First-principles data

When LiSnBr3 in P2_1/m is calculated with HSE06, the calculated Eg is 3.28 eV.

We ran r2SCAN on Lu2ScCo3C6 in C2 and found that its calculated Eg is 0.00 eV.

We ran HSE06 on Nb2Rh in I4/mcm and found that its calculated Eg is 0.00 eV.

We ran LAK on ordered Hf1.5Zr0.5Rh in P4mm and found that its calculated Eg is 0.00 eV.

When ordered Ga0.5Al0.5BP2 in Pm is calculated with HSE06, the calculated Eg is 1.16 eV.

When NiCoO2 in R-3m (+1.2% (0001) biaxial strain) is calculated with HSE06, the calculated Eg is 0.00 eV.

When ordered AlP0.25As0.5Sb0.25 in P-4m2 (keeping the Ga4PAs2Sb lattice) is calculated with TPSS, the calculated Eg is 1.12 eV.

We ran HSE12s+SOC on NiAgIn4 in P4/mmm and found that its calculated Eg is 0.00 eV.

We ran r2SCAN on zincblende cadmium monosulfide (+3% shear, axes [110] and [001]) and found that its calculated Eg is 1.47 eV. Experimentally, unstrained CdS (cubic, F-43m) has a band gap of 2.48 eV.

When Mg3Nb2O8 in R-3m (keeping the Mg3V2O8 lattice) is calculated with revM11, the calculated Eg is 11.86 eV.

We ran HSE06 on NbRuBi in F-43m and found that its calculated Eg is 1.12 eV.

We ran TM on ordered Zr0.5Hf0.5Ru in Fm-3m (keeping the ZrNbRu2 lattice) and found that its calculated Eg is 0.00 eV.

When Sc2Si4O11 in P-1 (keeping the Al2Si4O11 lattice) is calculated with rVV10, the calculated Eg is 3.98 eV.

When ordered Mg0.25Zn0.75O in I-42m (uniaxially strained by +1% along [100]) is calculated with GW (G₀W₀@HSE06), the calculated Eg is 3.79 eV. In experiments on Mg0.25Zn0.75O (alloy, P63mc), the band gap is 3.83 eV (film, optical absorption).

When Zr2MoAu in P4/mmm (+2.25% shear, axes [100] and [001]) is calculated with HSE06, the calculated Eg is 0.00 eV.

We ran HISS on ZrSi2CGe2 in Imm2 (+1.5% biaxial strain in the (100) plane) and found that its calculated Eg is 0.00 eV.